Within GGA-PBEsol, Al4NPSb2 [R3m] (at 0.5 GPa) is found to have a theoretical band gap of 0.00 eV.

Within r²SCAN+D3(BJ), Zn4TeSe3 [P-43m] is found to have a formation energy of -0.74 eV per atom.

Ba2ZrSnO6 [P4/mmm] (on the lattice of Pb2ZrSnO6) was studied in GGA-PBE, where its theoretical band gap equals 2.01 eV. Experiment gives unstrained BaZr0.5Sn0.5O3 (alloy, Pm-3m) a band gap of 4.2 eV (UV-vis diffuse reflectance at room temperature).

CdPbS2 [P4/mmm] was studied in GGA-PBE, where its elastic constant C33 equals 119.5 GPa, its elastic constant C44 equals 22.15 GPa, its Poisson's ratio (Hill average) equals 0.281, its longitudinal speed of sound in a polycrystal equals 3.848 km/s, its transverse speed of sound in a polycrystal equals 2.123 km/s and its elastic Debye temperature equals 243.2 K.

Ti2CN [R-3m] (-2.4% [1-100] uniaxial strain) was studied in GGA-PBE, where its lattice constant a equals 2.982 Å, its lattice constant c equals 14.97 Å, its density equals 5.187 g/cm³, its mean distance to the nearest neighbour equals 2.117 Å, its shortest distance from Ti to its first shell of neighbours equals 2.115 Å and its longest distance from Ti to its first shell of neighbours equals 2.154 Å.

chromium antimonide [P6_3/mmc] (starting prototype: wurtzite) was studied in GGA-PBE, where its magnetic moment equals 1.53 μB per atom.

Within GGA-PBE, CsCl-type ruthenium monosilicide [Pm-3m] (+2% (001) biaxial strain) (remark: without LO-TO splitting) is found to have a highest zone-center phonon of 201 cm⁻¹.

Within GGA-PBE, Al2In4N3Sb3 [Cm] is found to have a mean distance from the Sb site to its 4 nearest neighbours of 2.973 Å.

VWRu2O8 [Cmmm] (lattice fixed to that of Hf2WVO8) was studied in r²SCAN+rVV10, where its magnetic moment equals 0.42 μB per atom.

Within PET-MAD-S 1.6+D3(BJ) (machine-learned potential), LiNaSb2F12 [R-3m] is found to have a lowest optical phonon at the zone centre (negative if imaginary) of -57.00 cm⁻¹.

Within PBE+D3(BJ), rock-salt beryllium telluride is found to have a volume of 18.4 Å³ per atom.

CaF2-type cobalt disilicide was studied in r²SCAN (remark: without LO-TO splitting), where its highest zone-center phonon equals 348 cm⁻¹.

Within EAM (force field), Ni2Co5Fe7 [P2/m] is found to have a bulk modulus of 170 GPa.

Zn2CdO3 [P6_3mc] (+0.8% [0001] uniaxial strain) was studied in PET-OMAD-S (machine-learned potential) (remark: without LO-TO splitting), where its highest zone-center phonon equals 566 cm⁻¹.

Within r²SCAN+D3(BJ), ReWS4 [P2_1/m] is found to have a volume of 18.3 Å³ per atom.

Within GGA-PBEsol, FePd [R-3m] is found to have a density of 10.17 g/cm³, a mean distance to the nearest neighbour of 2.642 Å, a lattice constant a of 2.670 Å, a lattice constant c of 12.87 Å and a mean distance from the Pd site to its 12 nearest neighbours of 2.656 Å.

Within optB88-vdW, AuAgCd2 [Fm-3m] is found to have a theoretical band gap of 0.00 eV.

In8Se5S3 [Cm] was studied in r²SCAN+D3(BJ), where its volume equals 28.5 Å³ per atom.

Mo2SSe3 [Imm2] was studied in r²SCAN+D3(BJ), where its theoretical smallest direct gap equals 1.208 eV.

Ga5P2As3 [Imm2] was studied in GGA-PBEsol, where its electron effective mass equals 0.06 electron masses.

Within GGA-PBE, GaTaO4 [Cmc21] (-2% biaxial strain in the (010) plane) is found to have a volume of 12.7 Å³ per atom.

tetragonal hafnium oxide was studied in GGA-PBE, where its static dielectric constant equals 135.4. When HfO2 (phase not stated) is measured, the static permittivity is 21 (approximate value).

Within GGA-PBE, CoRu5Mo2 [Amm2] (biaxially strained by +2% in the (010) plane, cell otherwise fixed) is found to have a density of states within about 0.2 eV of the Fermi level of 0.948 states/eV per atom, an energy relative to the unstrained cell of 22.21 meV/atom and a mean in-plane stress, positive in tension of 12.59 GPa.

Ge5SiN8 [I-4] was studied in DFT-LDA, where its electron effective mass equals 0.28 electron masses.